gray antimony (Sb) (at 6 GPa) was studied in MACE-MPA-0 (machine-learned potential) (remark: doubtful), where its mean atomic volume equals 27.1 Å3/atom. When Sb (R-3m) at ambient pressure is measured, the volume is 30.14 Å³/atom (diffraction).